Computed values

Ag5In2Sn2 [P-1, #2] by r²SCAN (remark: doubtful: it includes the strain energy of another functional's geometry) => E_f 0.07 eV/atom
Rb3BiS4 [I-43m] by WC => electron effective mass 0.63 m0
ordered Ag4In0.5Ga0.5SnSb2 [Fmm2, #42] by GGA-PBEsol => E_f 0.07 eV/atom
LaCuO3 [Ama2, #40], (010) surface plane, t_film = 19.0 Å by GGA-PBEsol => ionization potential 4.74 eV
Pb7Se6Te [R-3m], neutral Pb vacancy (site 3 of 4), 42-atom cell, from the pure elements by SevenNet-l3i5 (machine-learned potential) => ΔE_f 1.19 eV
caesium hexachlorotantalate (CsTaCl6) [C2/m, #12] by GGA-PBEsol (remark: doubtful) => hole conductivity effective mass (directional harmonic mean) 3.835 m0
AlB2-type WB2 [P6/mmm] by MACE-MPA-0 (machine-learned potential) => K_0 259 GPa [observed: WB2 (P63/mmc): bulk modulus 349 GPa (powder, ultrasonic)]
CrRu3 [P63/mmc, #194], (0001) surface plane, t_film = 10.6 Å by r2SCAN+rVV10 (remark: doubtful: the cells may be in different spin or electronic states, so their differences needn't come from the stated change) => surface energy per unit area 2.59 J/m^2
InSiTe3 [P-31m, #162] by r2SCAN+D3(BJ) => length of lattice vector a 7.074 angstrom, length of lattice vector c 7.215 angstrom
Zr3GeO8 [I-42m, #121], Re_Ge defect, on 1 of 4 sublattice sites by r2SCAN+D3(BJ) (remark: doubtful: differences from other cells or methods may come from unequal k-meshes, smearings or other settings) => maximum spin magnetic moment on a single atom 0.529 μB
hexagonal delafossite ScCuO2, Gd_Sc defect, on 1 of 8 sublattice sites by HSE => theoretical width of the largest electronic gap close to E_F 3.540 eV, theoretical HOMO-LUMO gap 3.540 eV, total spin moment m_s of the cell 7 μB, maximum spin magnetic moment on a single atom 6.846 μB [observed: undoped ScCuO2 (phase not stated): band gap 3.5 eV]
InYGa [P-62m] by BEEF-vdW => atomic volume 23.5 Å³ per atom
SrIr2Si2 [I4/mmm, #139], Si_Ir[0] defect, 45-atom simulation cell, with respect to the elemental phases by DFT-LDA (remark: doubtful: it includes the strain energy of another functional's geometry) => ΔE_f 2.48 eV
Li2TeS3 [P21/c], (001) surface, 11.5 Å film by GGA-PBEsol => electron affinity 4.48 eV
TaSi2C3 [I-4m2, #119], (100) surface plane, t_film = 7.9 Å by r²SCAN => avg. NN distance r_NN 1.892 angstrom, vertical distance between the film's topmost and bottommost nuclei 6.576 angstrom, shortest interatomic distance 1.792 angstrom
CoAgCu3 [I4mm, #107], Pt_Cu defect (next to 4 Ag, 4 Co and 4 Cu), on 1 of 15 sublattice sites by GGA-PBEsol => length of lattice vector a 2.623 angstrom, length of lattice vector c 18.09 angstrom, ⟨d⟩ from the doped site to its 12 NNs 2.663 angstrom, volume change per atom 1.397 %
MgZr2Ir3 [P4/mmm, #123], Ni_Ir defect (next to 6 Ir, 4 Mg and 4 Zr), on 1 of 12 sublattice sites by DFT-LDA => near-Fermi-level density of states (DOS, window half-width ≈ 0.4 eV) 0.566 states/eV per atom
LaZr2Ga2 [I4/mmm, #139] by MACE-MPA-0 (machine-learned potential) (remark: without LO-TO splitting) => maximum zone-center phonon frequency (no LO-TO splitting) 110 cm⁻¹
ordered Cu2ZnSi0.5Ge0.5S4 [Amm2, #38] by GGA-PBEsol => hole conductivity effective mass (directional harmonic mean) 0.371 m0, Cu2ZnGeS4–Cu2ZnSiS4 mixing energy (I-42m endmembers as reference) 1.390 meV atom⁻¹
ordered Hf0.5Ti1.5V3Mo2 [Cm, #8] by PET-MAD-S 1.6 (machine-learned potential) => E_f -0.03 eV/atom
ordered HgSi0.5Ge0.5O3 [R-3, #148] by HSE => mass per unit volume 9.878 g/cm3, avg. NN distance r_NN 1.921 angstrom, length of lattice vector a 5.198 angstrom, length of lattice vector c 12.89 angstrom, average distance between Ge and its 6 nearest neighbours 1.931 angstrom, average distance between Si and its 6 nearest neighbours 1.830 angstrom
Ca5As3 [P63/mcm, #193] by DFT-LDA => near-Fermi-level density of states (DOS, window half-width ≈ 0.4 eV) 0.269 states/eV per atom
CoIrPt2Si2 [P-4m2, #115] by SOGGA11 => atomic volume 14.0 Å³ per atom
Co2Ni3Cu [P-3m1, #164] by r²SCAN => length of lattice vector a 4.945 angstrom, length of lattice vector c 6.092 angstrom